First-principles data

Formula, Symmetry, System, Functional, Remark, Formation enthalpy [eV per atom], lab value
CaMgOS, #160, -, DFT (PBEsol), -, -2.19, -
intermetallic RuAg, #194, -, DFT (PBEsol), -, 0.59, -
Ga4TeSe2S, P3m1, P3m1 order with 12% unlike pairs, rev-vdW-DF2, doubtful: it includes the strain energy of another functional's geometry, -0.50, -
ordered Ge0.25Si0.75O2, #156, -, DFT-LDA, -, -2.65, -
moissanite-6H (silicon carbide), -, -, PBE+D2, doubtful: it includes the strain energy of another functional's geometry, -0.29, "formation enthalpy -65.2 kJ/mol (6H, 298 K)"
SnReSe4 (tin rhenium selenide), #10, -, MACE-MPA-0 (machine-learned potential), doubtful: it includes the strain energy of another functional's geometry, -0.17, -
Al5N3As2, #119, -, PET-OMat-S (machine-learned potential), -, -0.73, -
intermetallic AuIn, #123, -, DFT (PBE), -, -0.12, AuIn (phase not stated): formation enthalpy -10.8 kcal/mol (298.15 K)
half-Heusler lanthanum platinum bismuthide, -, -, DFT-LDA, -, -1.03, -
scandium tantalate, #36, -, revTPSS, doubtful: it includes the strain energy of another functional's geometry, -3.02, -
Hf3ZrO8, Cmmm, -, SevenNet-l3i5 (machine-learned potential), -, -3.42, -
LiAsSe2, #12, -, PBE+D2, -, -0.62, -
Pb3HfSn2O9 (lead hafnium tin oxide), #123, -, r2SCAN meta-GGA, doubtful: it includes the strain energy of another functional's geometry, -2.04, -
Cd5HgS5Se, #156, -, PET-OMAD-S (machine-learned potential), -, -0.54, -
ordered Sc0.5Al0.5N, #166, -, DFT (PBEsol), -, -1.67, -
mercurous iodide, #216, -, SevenNet-0 (machine-learned potential), doubtful: it includes the strain energy of another functional's geometry, -0.15, "Hg2I2 (tetragonal, I4/mmm): formation enthalpy -121.3 kJ/mol"
ordered Ta0.5Nb0.5Se4, #89, -, MACE-MPA-0 (machine-learned potential), -, -0.53, -
PbSrHf2O6, Pmm2, -, DFT (PBEsol), doubtful: it includes the strain energy of another functional's geometry, -3.06, -
SnZn2O3 (tin zinc oxide), #156, -, SevenNet-0 (machine-learned potential), -, -1.27, -
ordered Hf0.75Zr0.25S2, #121, -, DFT (PBEsol), -, -1.39, -
Ru2Ni6GeSi3, Pm, -, AM05, doubtful: it includes the strain energy of another functional's geometry, -0.53, -
Sr5Si3 (strontium silicide), #140, -, MS2, doubtful: it includes the strain energy of another functional's geometry, -0.39, "formation enthalpy -350 kJ/mol, or -0.454 eV/atom (powder, 298 K, Knudsen effusion mass spectrometry and weight loss)"
LiBiSCl2, Cmcm, -, PBE+D3(BJ), -, -1.23, -
LiNbO3-type magnesium metasilicate, -, -, r2SCAN meta-GGA, doubtful: it includes the strain energy of another functional's geometry, -2.90, MgSiO3 (phase not stated): formation enthalpy -1548 kJ/mol (298 K)